First-principles data

With DFT (PBEsol), we obtain for α-CsCl in Pm-3m, no. 221 (-1% biaxial strain in the (111) plane) a V/N of 33.2 Å³ per atom. Experiment gives unstrained CsCl (Pm-3m) a volume of 34.84 Å³/atom (diffraction).

Calculations on monoclinic GeC3O8 in C2, no. 5 with MACE-MPA-0 (machine-learned potential) yield a V/N of 9.4 Å³ per atom.

Calculations on orthorhombic ordered Sc0.5In0.5N in Pmn21, no. 31 (+0.8% uniaxial strain along [001]) with DFT (r2SCAN) yield a harmonic mean of the directional hole effective masses of 1.060 m₀, a strain energy per atom of 0.232 meV/atom and a uniaxial tensile stress (negative in compression) of 0.631 GPa.

Calculations on a 2D sheet of CuAlAsI (+4.8% biaxial strain in its plane) with PBE+D3(BJ) (remark: doubtful) yield an electron work function of 4.13 eV.

Calculations on zinc-blende GaSb in F-43m (+3% biaxial strain in the (001) plane) with DFT (PBE) yield a V/N of 31.3 Å³ per atom.

Calculations on monoclinic Ta2WCN2 in Pm, no. 6 with DFT (r2SCAN) (remark: doubtful: it includes the strain energy of another functional's geometry) yield a ΔH_f of -0.77 eV per atom.

Calculations on AlB3N2Sb2 in P3m1 with rev-vdW-DF2 yield a V/N of 14.6 Å³ per atom.

With PBE+U, we obtain for monoclinic SrBiMnO4 in C2, no. 5 a lattice parameter along the a axis of 11.49 Å, a cell length b of 5.801 Å, a lattice parameter c of 7.190 Å and a β (conventional cell) of 118.6 degrees.

Calculations on monoclinic In6Se7 in P21/m, no. 11 with DFT (r2SCAN) yield a ΔH_f of -0.64 eV per atom.

With DFT (r2SCAN), we obtain for BN in F-43m (+1.5% biaxial strain in the (111) plane) a V/N of 6.1 Å³ per atom. As measured, unstrained BN (F-43m) has a volume of 5.91 Å³/atom (diffraction).

Calculations on Al4SeS3 in P3m1 with HSE06@PBE yield a theoretical minimum direct band gap of 3.147 eV.

Calculations on LuNiP in F-43m with DFT (PBEsol) (remark: without LO-TO splitting) yield a highest Γ-point phonon frequency of 252 cm⁻¹.

With DFT (PBEsol), we obtain for cubic Sn3P2 in Pn-3m, no. 224 a V/N of 27.6 Å³ per atom.

With MACE-MPA-0 (machine-learned potential), we obtain for InSc3O6 in R-3 a bulk modulus B of 164 GPa.

Calculations on a 2D sheet of Mn2PBiS6 with DFT (PBE) (remark: doubtful) yield an electron work function of 5.21 eV.

Calculations on triclinic ScInSnSiO7 in P1, no. 1 with DFT (LDA) yield an electron effective mass of 0.42 m₀.

Calculations on monoclinic Zn2Al3InSe8 in C2, no. 5 with DFT (PBEsol) yield a V/N of 24.3 Å³ per atom.

With EAM (force field), we obtain for monoclinic AuCo4Al5 in Cm, no. 8 (remark: doubtful: it relaxed to a cell whose proportions differ from the given one's by over 8%) a minimum optical phonon frequency ω_min at the Γ point (imaginary modes negative) of -28.17 cm⁻¹.

Calculations on tetragonal BaCrSb2 in I4/mmm, no. 139 (+1.5% uniaxial strain along [001]) with DFT (PBE) yield a magnetic moment of 0.00 μB/atom.

With rSCAN, we obtain for cubic Li3SbTe4 in Pm-3m, no. 221 (remark: doubtful: it includes the strain energy of another functional's geometry) a ΔH_f of -0.33 eV per atom.

With SevenNet-0 (machine-learned potential), we obtain for cubic perovskite CsCdF3 in Pm-3m (-2% biaxial strain in the (001) plane) (remark: without LO-TO splitting) a highest Γ-point phonon frequency of 373 cm⁻¹.

With DFT (PBEsol), we obtain for cubic GaPb3 in Fm-3m, no. 225 a ΔH_f of 0.09 eV per atom.

Calculations on orthorhombic ordered NiGe0.5Si0.5 in Pmm2, no. 25 with DFT (PBEsol) yield a density of states within about 0.2 eV of the Fermi energy of 0.321 states/eV per atom and a mean Fermi velocity ⟨v_F⟩ of 5.722 10⁵ m/s.

With PET-MAD-S 1.6 (machine-learned potential), we obtain for monoclinic Sb2O5 in P21/c, no. 14 (+0.8% biaxial strain in the (100) plane) a strain energy per atom of 1.482 meV/atom and an average in-plane stress (σ_xx + σ_yy)/2 (tensile > 0) of 2.580 GPa.

With LDA (VWN), we obtain for trigonal V2SSe2 in P-3m1, no. 164 a magnetic moment of 0.77 μB/atom.

With DFT (PBEsol), we obtain for FeNiB2 in Pmc21 (-0.8% uniaxial strain along [010]) a V/N of 7.7 Å³ per atom.

With DFT (PBEsol), we obtain for CsCl-type TiRh a V/N of 14.6 Å³ per atom. In the lab, TiRh (P4/mmm) shows a volume of 14.60 Å³/atom (diffraction).

Calculations on rhombohedral ordered CaSe0.5Te0.5 in R-3m, no. 166 (-1% biaxial strain in the (10-10) plane) with HSE06@PBE yield a theoretical electronic band gap of 2.45 eV.

With DFT (r2SCAN), we obtain for orthorhombic MgCdSSe in Pmm2, no. 25 (-2% biaxial strain in the (001) plane) a theoretical electronic band gap of 2.20 eV.

Calculations on rhombohedral Nb2CN in R-3m, no. 166 with BLYP yield a density of states within about 0.2 eV of the Fermi energy of 0.315 states/eV per atom and a mean Fermi velocity ⟨v_F⟩ of 7.070 10⁵ m/s.

Calculations on trigonal K2W3O9 in P-3m1, no. 164 with DFT (PBEsol) yield a ΔH_f of -2.27 eV per atom.

With PBE+U, we obtain for tetragonal AgFeVF6 in P42nm, no. 102 a V/N of 14.1 Å³ per atom.